First-principles data

FeMnPtNi (Pmmm); PET-OMat-S (machine-learned potential) (remark: not the ground state); volume per atom 13 Å³/atom
TaVSe5 (I4mm); GGA-PBEsol; E_f -0.2 eV per atom
HfSi2GeO8 (Pm); r2SCAN+rVV10; bulk modulus 32 GPa
TaPtSe4 (P2/m); rev-vdW-DF2; a-axis length 5.904 Å; b lattice parameter 3.650 Å; length of lattice vector c 6.286 Å; crystallographic density D_x 8.482 g/cm³; nearest-neighbor distance averaged over all atoms 2.567 Å; ∠(a, c) of the conventional cell 90.38 degrees
Pb3P2As4I4 (P3m1); GGA-PBE; crystallographic density D_x 4.686 g/cm³; nearest-neighbor distance averaged over all atoms 2.546 Å; a-axis length 7.260 Å; length of lattice vector c 11.57 Å; avg. 1NN shell distance (Pb site) 3.597 Å
Pb2SnSe3 (P-3m1); r²SCAN; arithmetic mean of the Voigt and Reuss shear moduli 30.31 GPa; aggregate Young's modulus Y (VRH) 76.03 GPa; C11 89.73 GPa; C12 25.75 GPa; C13 38.92 GPa
VW (Cmmm), -1% biaxial strain in the (001) plane; r²SCAN; DOS at the Fermi level 0.890 states/eV per atom; mean carrier speed at the Fermi energy 5.092 10⁵ m/s
BiF3 (Fm-3m), initial space group P-43m; GGA-PBEsol; crystallographic density D_x 9.572 g/cm³; a-axis length 5.693 Å; vs experimental value: density 8.3 g/cm³ (cubic, 298 K), a = 5.853 Å (cubic)
zinc-blende TaC; revPBE; bulk modulus 221 GPa; vs experimental value: TaC (Fm-3m): bulk modulus 330 GPa (298 K, isothermal)
willemite-II Si3N4; LDA; calculated band gap 3.9 eV; vs experimental value: Si3N4 (amorphous): band gap 5.0 eV (298 K)
ordered EuHg0.5Cd0.5 (Fm-3m); GGA-PBE; volume per atom 30 Å³/atom
KPb2PI2 (P-6m2), at a pressure of 2 GPa; GGA-PBEsol; a-axis length 4.158 Å; length of lattice vector c 12.67 Å; crystallographic density D_x 6.462 g/cm³; nearest-neighbor distance averaged over all atoms 3.117 Å; mean bond length between the I site and its 6 nearest neighbours 3.354 Å
In6TeO12 (R-3); SCAN; electron effective mass 0.20 mₑ
NaS (Pm-3m); TPSS (remark: doubtful: it includes the strain energy of another functional's geometry); relative energy vs. the P63/mmc polymorph 363.6 meV atom⁻¹
ordered Cd0.5Hg0.5Br2 (P-4m2), -0.75% (001) biaxial strain; PBE+D3(BJ); volume per atom 33 Å³/atom
Se (C2/m); PBE+D2 (remark: doubtful); mean density of states in a window of roughly ±0.2 eV centred on E_F 0.186 states/eV per atom
rock-salt ScN (Fm-3m); RPBE; arithmetic mean of the Voigt and Reuss shear moduli 151.5 GPa; aggregate Young's modulus Y (VRH) 359.5 GPa; C11 369.1 GPa; C12 101.7 GPa; C44 164.7 GPa; polycrystalline Poisson's ratio ν (Hill average) 0.186
cubic PbZrO3; HSE; calculated band gap 3.5 eV
SnZnO2 (P4mm); PBE+D3(BJ) (remark: doubtful); directionally averaged hole effective mass (harmonic mean) 1.089 mₑ
PtSe2, nanosheet, biaxial strain ε_∥ = +2%; r²SCAN; electron affinity χ 4.6 eV
NiSi (Pmmn); PW91; mean density of states in a window of roughly ±0.2 eV centred on E_F 0.291 states/eV per atom; mean carrier speed at the Fermi energy 5.726 10⁵ m/s
CdMgC2S6 (R-3), +0.5% (0001) biaxial strain; PET-MAD-S 1.6 (machine-learned potential); strain energy 0.321 meV atom⁻¹; average in-plane normal stress (+ tensile, − compressive) 0.540 GPa
Mg4SnGeSi2N8 (P1); GGA-PBEsol; calculated smallest valence-to-conduction band gap at the same k-point 2.864 eV
double perovskite Sr2MgWO6 (I4/m), -3% (001) biaxial strain, out-of-plane dimension fixed; r²SCAN (remark: without LO-TO splitting); highest Γ-point phonon frequency 902 1/cm; vs experimental value: unstrained Sr2MgWO6 (I4/m): highest zone-centre phonon 857 cm⁻¹ (powder, Raman)